Computed values

According to rev-vdW-DF2, trigonal AuTlAsCl [P3m1, #156] has a unit cell dimension a of 4.284 Å, a cell length c of 7.832 Å, a D_calc of 6.827 g/cm^3, an average nearest-neighbor distance of 2.680 Å, a d_min(Cl–first shell) of 2.886 Å and a longest center-to-vertex distance in the Cl coordination polyhedron of 2.886 Å.
At the GGA-PBE level, orthorhombic KNi₃Sn₃ [Pmmn, #59] shows a unit cell dimension a of 4.289 Å, a lattice parameter b of 7.430 Å and a cell length c of 8.657 Å.
According to GGA-PBE, orthorhombic Ru₅Rh [Pmm2, #25] has a unit cell dimension a of 2.722 Å, a lattice parameter b of 12.89 Å, a cell length c of 4.719 Å, a D_calc of 12.20 g/cm^3, an average nearest-neighbor distance of 2.651 Å and a d_min(Ru–first shell) of 2.639 Å.
According to GGA-PBE, trigonal ordered Mg₀.₅Cd₀.₅S [P3m1, #156] (+4.5% uniaxial strain along [11-20]) has a unit cell dimension a of 4.101 Å, a cell length c of 6.584 Å, a D_calc of 3.372 g/cm^3, an average nearest-neighbor distance of 2.495 Å, a d_min(S–first shell) of 2.474 Å and a longest center-to-vertex distance in the S coordination polyhedron of 2.567 Å.
According to GGA-PBEsol, WC-type chromium monocarbide [P6̄m2, #187] has a unit cell dimension a of 2.672 Å, a cell length c of 2.603 Å, a D_calc of 6.604 g/cm^3, an average nearest-neighbor distance of 2.018 Å, a d_min(Cr–first shell) of 2.018 Å and a longest center-to-vertex distance in the Cr coordination polyhedron of 2.018 Å.
Measurements on unstrained BaTiO3 (tetragonal perovskite, P4mm) find a = 3.99, c = 4.03 Å. Measurements on unstrained BaTiO3 (tetragonal, P4mm) find a density of 5.9988 g/cm³ (single crystal, 298 K). According to GGA-PBE, tetragonal BaTiO3 [P4mm] (+1.6% uniaxial strain along [001]) has a unit cell dimension a of 3.983 Å, a cell length c of 4.295 Å, a D_calc of 5.683 g/cm^3, an average nearest-neighbor distance of 2.089 Å, a d_min(Ba–first shell) of 2.820 Å and a longest center-to-vertex distance in the Ba coordination polyhedron of 3.041 Å.
According to PBE+D3(BJ), orthorhombic SiC₃ [Pmm2, #25] (at 8 GPa) has a unit cell dimension a of 2.813 Å, a cell length c of 5.033 Å, a D_calc of 2.646 g/cm^3, an average nearest-neighbor distance of 1.553 Å, a d_min(C–first shell) of 1.329 Å and a longest center-to-vertex distance in the C coordination polyhedron of 1.629 Å.
According to GGA-PBE, rhombohedral PbTi₂SnO₆ [R32, #155] has a unit cell dimension a of 5.601 Å, a cell length c of 13.66 Å, a D_calc of 6.947 g/cm^3 and an average nearest-neighbor distance of 2.109 Å.
At the GGA-PBEsol level, an atomically thin sheet of HfSSe shows a unit cell dimension a of 3.666 Å, an average nearest-neighbor distance of 2.577 Å, a vertical distance between the top and bottom atoms of 3.013 Å, a d_min(Hf–first shell) of 2.533 Å and a longest center-to-vertex distance in the Hf coordination polyhedron of 2.666 Å.
According to GGA-PBEsol, orthorhombic W₂RhCo₅ [Amm2, #38] (+1% biaxial strain in the (100) plane) has a unit cell dimension a of 4.069 Å, a lattice parameter b of 5.211 Å, a cell length c of 8.918 Å, a D_calc of 13.44 g/cm^3, an average nearest-neighbor distance of 2.500 Å and a d_min(W–first shell) of 2.487 Å.
According to GGA-PBEsol, FeRhPdSn [F-43m] (at 15 GPa) has a unit cell dimension a of 6.085 Å, a D_calc of 11.32 g/cm^3, an average nearest-neighbor distance of 2.635 Å and a ⟨d⟩ from the Fe site to its 8 NNs of 2.635 Å.
At the GGA-PBE level, trigonal TiV₂Ni₃ [P3̄, #147] shows a unit cell dimension a of 7.143 Å and a cell length c of 5.096 Å.
According to PBE+D3(BJ), orthorhombic TaW₃Se₈ [Pmm2, #25] has a unit cell dimension a of 3.317 Å, a lattice parameter b of 12.68 Å, a cell length c of 5.751 Å, a D_calc of 9.368 g/cm^3, an average nearest-neighbor distance of 2.544 Å and a d_min(Se–first shell) of 2.540 Å.
At the GGA-PBE level, orthorhombic TaNb₂C₃ [Immm, #71] (+1% biaxial strain in the (001) plane) shows a unit cell dimension a of 3.203 Å, a lattice parameter b of 4.520 Å, a cell length c of 9.462 Å, a D_calc of 9.767 g/cm^3, an average nearest-neighbor distance of 2.244 Å and a d_min(Ta–first shell) of 2.233 Å.
In experiments on unstrained PtSe2 (Cd(OH)2 type, P-3m1), a = 3.728, c = 5.081 Å (293 K, X-ray powder diffraction). In experiments on unstrained PtSe2 (P-3m1), the density is 9.53 g/cm³. According to PBE+D3(BJ), 1T-platinum diselenide [P3̄m1, #164] (+1% biaxial strain in the (0001) plane) has a unit cell dimension a of 3.809 Å, a cell length c of 4.753 Å, a D_calc of 9.813 g/cm^3, an average nearest-neighbor distance of 2.534 Å, a d_min(Pt–first shell) of 2.534 Å and a longest center-to-vertex distance in the Pt coordination polyhedron of 2.534 Å.
At the GGA-PBEsol level, ScAl2BiO6 [R3] shows a unit cell dimension a of 5.224 Å, a cell length c of 13.17 Å, a D_calc of 6.462 g/cm^3 and an average nearest-neighbor distance of 1.955 Å.
At the r2SCAN+D3(BJ) level, trigonal ordered SnS₀.₅Se₁.₅ [P3̄m1, #164] (+1% biaxial strain in the (0001) plane) shows a unit cell dimension a of 3.823 Å, a cell length c of 24.38 Å, a D_calc of 5.450 g/cm^3, an average nearest-neighbor distance of 2.680 Å, a d_min(S–first shell) of 2.620 Å and a longest center-to-vertex distance in the S coordination polyhedron of 2.620 Å.
At the GGA-PBEsol level, TaNbC [P3m1] (-1% uniaxial strain along [1-100]) shows a unit cell dimension a of 3.081 Å, a cell length c of 4.943 Å, a D_calc of 11.60 g/cm^3, an average nearest-neighbor distance of 2.168 Å, a d_min(C–first shell) of 2.167 Å and a longest center-to-vertex distance in the C coordination polyhedron of 2.182 Å.
At the GGA-PBE level, MgV2O6 [C2/m] (at 10 GPa) shows a unit cell dimension a of 9.131 Å, a lattice parameter b of 3.271 Å, a cell length c of 7.031 Å, a D_calc of 3.532 g/cm^3, an average nearest-neighbor distance of 1.728 Å and a d_min(V–first shell) of 1.633 Å.
Experimentally, NiSi (Pmmn) has a = 3.021 Å (synchrotron powder XRD, on the paper's own axes). Experimentally, unstrained NiSi (Pnma) has a density of 5.927 g/cm³ (X-ray). At the r²SCAN level, orthorhombic nickel monosilicide (NiSi) [Pmmn, #59] (-3% uniaxial strain along [001]) shows a unit cell dimension a of 3.047 Å, a lattice parameter b of 3.255 Å, a cell length c of 4.524 Å, a D_calc of 6.425 g/cm^3, an average nearest-neighbor distance of 2.256 Å and a d_min(Si–first shell) of 2.256 Å.
According to DFT-LDA, monoclinic ordered VTa₀.₅Nb₀.₅O₄ [C2/m, #12] has a unit cell dimension a of 9.287 Å, a lattice parameter b of 5.876 Å, a cell length c of 4.643 Å, a D_calc of 6.603 g/cm^3, an average nearest-neighbor distance of 1.955 Å and a β (conventional cell) of 90.76 degrees.
At the r2SCAN+D3(BJ) level, trigonal GeHg₂SnO₅ [P3m1, #156] shows a unit cell dimension a of 3.054 Å, a cell length c of 16.17 Å, a D_calc of 8.550 g/cm^3 and an average nearest-neighbor distance of 2.148 Å.
At the GGA-PBEsol level, tetragonal Fe₂CoNi [I4̄m2, #119] (-2.4% uniaxial strain along [110]) shows a unit cell dimension a of 3.424 Å, a cell length c of 7.304 Å, a D_calc of 8.896 g/cm^3, an average nearest-neighbor distance of 2.392 Å, a d_min(Co–first shell) of 2.392 Å and a longest center-to-vertex distance in the Co coordination polyhedron of 2.503 Å.
At the GGA-PBE level, a sheet of Sb2Te3 shows a unit cell dimension a of 4.310 Å, an average nearest-neighbor distance of 3.054 Å and a vertical distance between the top and bottom atoms of 7.414 Å.
At the GGA-PBE level, orthorhombic ordered W₀.₅Mo₀.₅O₃ [Pmm2, #25] shows a unit cell dimension a of 3.791 Å, a lattice parameter b of 7.534 Å, a cell length c of 4.040 Å, a D_calc of 5.407 g/cm^3, an average nearest-neighbor distance of 1.824 Å and a d_min(Mo–first shell) of 1.717 Å.
At the GGA-PBEsol level, monoclinic ordered ZnGa₀.₅Al₁.₅O₄ [Cm, #8] (+2.4% biaxial strain in the (100) plane) shows a unit cell dimension a of 16.86 Å, a lattice parameter b of 3.165 Å, a cell length c of 5.481 Å, a D_calc of 4.678 g/cm^3, an average nearest-neighbor distance of 1.922 Å and a d_min(Ga–first shell) of 1.857 Å.
At the GGA-PBEsol level, SrPbHfTiO6 [Pmmm] (-3% biaxial strain in the (001) plane) shows a unit cell dimension a of 3.910 Å, a lattice parameter b of 5.466 Å, a cell length c of 5.793 Å, a D_calc of 8.278 g/cm^3, an average nearest-neighbor distance of 2.101 Å and a d_min(Ti–first shell) of 1.936 Å.
At the r²SCAN level, rhombohedral NaAuC₂N₂ [R3̄, #148] (at 10 GPa) shows a unit cell dimension a of 5.802 Å, a cell length c of 25.18 Å, a D_calc of 5.538 g/cm^3, an average nearest-neighbor distance of 1.489 Å, a d_min(Na–first shell) of 2.304 Å and a longest center-to-vertex distance in the Na coordination polyhedron of 2.359 Å.
According to GGA-PBEsol, rhombohedral Cd₅Zn₂SSe₆ [R3m, #160] (+4.5% biaxial strain in the (10-10) plane) has a unit cell dimension a of 4.085 Å, a cell length c of 75.39 Å, a D_calc of 5.263 g/cm^3, an average nearest-neighbor distance of 2.559 Å, a d_min(S–first shell) of 2.560 Å and a longest center-to-vertex distance in the S coordination polyhedron of 2.587 Å.
At the PBE+U level, hexagonal Eu₉W₄Pd [P6₃/mmc, #194] shows a unit cell dimension a of 10.23 Å and a cell length c of 9.849 Å.
According to GGA-PBE, rhombohedral AuLi₅Cl₆ [R3, #146] (+2.4% uniaxial strain along [0001]) has a unit cell dimension a of 6.778 Å, a cell length c of 19.92 Å, a D_calc of 2.794 g/cm^3, an average nearest-neighbor distance of 2.395 Å, a d_min(Cl–first shell) of 2.384 Å and a longest center-to-vertex distance in the Cl coordination polyhedron of 2.653 Å.
According to GGA-PBEsol, orthorhombic TiWO₅ [Amm2, #38] has a unit cell dimension a of 3.760 Å, a lattice parameter b of 3.801 Å, a cell length c of 12.67 Å, a D_calc of 5.715 g/cm^3 and an average nearest-neighbor distance of 1.883 Å.